DFT results

DFT-LDA gives C2GeSi3 (space group #44) (uniaxial [100] strain of -1.6%) a DOS near EF (about ±0.2 eV) of 0.132 states/eV per atom. GGA-PBEsol predicts that Ba3P2TeZn (space group #123) has a calculated minimum direct energy gap of 0.576 eV. GGA-PBEsol gives AlGaIn2P4 (space group #160) a volume per atom of 22.8 A^3/atom. PBE+D3(BJ) gives MoS4W (space group #51) (under 1 GPa) a lattice parameter a of 11.96 Å, a cell length b of 3.144 Å, a lattice constant c of 5.446 Å, a ρ_calc of 6.618 g/cm^3, a mean distance to the closest neighbouring atom of 2.399 Å and a smallest first-neighbour distance of sulfur of 2.396 Å. LAK predicts that Ba2BiNbO6 (space group #123) (under 3 GPa) has a DOS near EF (about ±0.2 eV) of 0.122 states/eV per atom. GGA-PBEsol gives AlInN2 (space group #122) (remark: doubtful: it includes the strain energy of another functional's geometry) a formation energy of -0.74 eV atom⁻¹. r2SCAN meta-GGA predicts that C3PbSi2 (space group #186) has a ρ_calc of 6.496 g/cm^3, a mean distance to the closest neighbouring atom of 1.925 Å, a lattice parameter a of 3.281 Å, a lattice constant c of 16.42 Å and a mean distance d_avg of the 4 nearest atoms from the Pb site of 2.189 Å. GGA-PBEsol gives Pt2NCl (space group P-4m2) (+0.8% biaxial strain in the (001) plane) a lattice parameter a of 3.062 Å, a lattice constant c of 6.457 Å, a ρ_calc of 12.06 g/cm^3, a mean distance to the closest neighbouring atom of 2.122 Å, a smallest first-neighbour distance of nitrogen of 2.009 Å and a largest N–ligand distance in the first coordination shell of 2.009 Å. MS2 gives BaPbHf2O6 (space group P4/mmm) (-1% biaxial strain in the (001) plane) a calculated minimum direct energy gap of 3.802 eV. PET-OMat-S (machine-learned potential) predicts that AgHf2Sb3 (space group P-4m2) has a formation energy of -0.31 eV atom⁻¹. GGA-PBEsol gives YGaAl4N6 (space group Cm) (+4.5% biaxial strain in the (100) plane) a lattice parameter a of 11.29 Å, a cell length b of 3.371 Å, a lattice constant c of 7.958 Å, a ρ_calc of 4.074 g/cm^3, a mean distance to the closest neighbouring atom of 1.934 Å and a smallest first-neighbour distance of gallium of 1.890 Å. GGA-PBE predicts that a two-dimensional structure of S4TaW has a lattice parameter a of 3.272 Å, a cell length b of 5.685 Å, a mean distance to the closest neighbouring atom of 2.437 Å, a distance between the outermost atomic planes of 3.139 Å, a smallest first-neighbour distance of tantalum of 2.458 Å and a largest Ta–ligand distance in the first coordination shell of 2.481 Å. SevenNet-l3i5+D3(BJ) (machine-learned potential) predicts that alpha-lithium nitride (ε_biax = +1% in the (0001) plane, all other strains zero) has an E_strained − E_unstrained of 1.200 meV per atom and an average in-plane stress (tensile positive) of 1.777 GPa. GGA-PBE predicts that SiSmZn (space group #129) (uniaxial [100] strain of -3%) has a lattice constant c of 7.163 Å, a ρ_calc of 6.519 g/cm^3, a mean distance to the closest neighbouring atom of 2.735 Å, a smallest first-neighbour distance of silicon of 2.572 Å, a largest Si–ligand distance in the first coordination shell of 2.628 Å and an average transverse strain of 0.762 %. PET-OMat-S (machine-learned potential) gives L12 Au3Cu (+1% biaxial strain parallel to (001)) an E_strained − E_unstrained of 0.606 meV per atom and an average in-plane stress (tensile positive) of 0.591 GPa. PET-OMat-S (machine-learned potential) predicts that Ge2NiRu (space group #26) has a VRH shear modulus G of 73.84 GPa, a Young's modulus (Voigt–Reuss–Hill average) of 191.6 GPa, a Poisson's ratio (Voigt–Reuss–Hill average) of 0.297, a polycrystalline P-wave velocity of 5.385 km/s, a polycrystalline transverse sound velocity of 2.892 km/s and a ΘD (elastic) of 395.7 K. Tersoff (force field) predicts that zinc-blende GeSi (uniaxial [111] strain of -1%) (remark: without LO-TO splitting) has a highest optical phonon frequency at Γ of 454 1/cm. In the lab, Si0.5Ge0.5 (diamond-type random alloy, Fd-3m) shows a highest zone-centre phonon of 490 cm⁻¹ (film, 300 K, Raman scattering). GGA-PBEsol predicts that GeIrRu (space group #129) has a lattice parameter a of 3.813 Å, a lattice constant c of 6.065 Å, a ρ_calc of 13.78 g/cm^3 and a mean distance to the closest neighbouring atom of 2.467 Å. rSCAN gives AlGaTa2 (space group #47) a DOS near EF (about ±0.2 eV) of 0.349 states/eV per atom and an average band velocity magnitude at EF of 6.217 10⁵ m/s. PET-OMAD-S (machine-learned potential) predicts that Al7Zn (space group #123) has a stiffness matrix element C44 of 37.29 GPa. GFN1-xTB (tight binding) predicts that N8Si5Sn (space group #6) (remark: doubtful) has an average electron effective mass of 1.20 m₀. GGA-PBE gives Pb2SnTiO6 (space group Fm-3m) (remark: doubtful) a harmonic mean of the directional hole effective masses of 1.530 m₀. GGA-PBEsol predicts that Cs2LiGaCl6 (space group P4/mmm) (on the lattice of Cs2LiGaBr6) has an average electron effective mass of 0.70 m₀. GGA-PBEsol predicts that SiO2 (space group Ama2) (+2% biaxial strain in the (100) plane, other dimensions held) has an E_strained − E_unstrained of 1.692 meV per atom and an average in-plane stress (tensile positive) of 1.248 GPa. rev-vdW-DF2 gives PbSi4CGe4 (space group R3m) a DOS near EF (about ±0.2 eV) of 0.237 states/eV per atom. GGA-PBEsol predicts that Bi2BrCd2IS4 (space group #8) (+2.4% biaxial strain parallel to (001)) has an average electron effective mass of 0.29 m₀. HSE06@PBE gives BaCaO6Zr2 (space group #123) a calculated E_gap of 5.11 eV. MS2 gives a two-dimensional structure of H2O2Zn (remark: doubtful) a harmonic mean of the directional hole effective masses of 1.274 m₀. HSE06@PBE gives AlGa2N3 (space group #156) (+1.6% biaxial strain parallel to (10-10)) a calculated E_gap of 3.39 eV. In experiments on AlGa2N3 (alloy, P63mc), the band gap is 4.09 eV (film, photoluminescence peak). r2SCAN meta-GGA gives a two-dimensional structure of molybdenum disulfide a work function of 5.28 eV. GFN1-xTB (tight binding) predicts that a two-dimensional structure of S3SeTiW has a DOS near EF (about ±0.2 eV) of 0.484 states/eV per atom. PET-OMat-S (machine-learned potential) gives GeNiPtSi (space group #31) (uniaxial [010] strain of +1.5%) a volume per atom of 14.6 A^3/atom.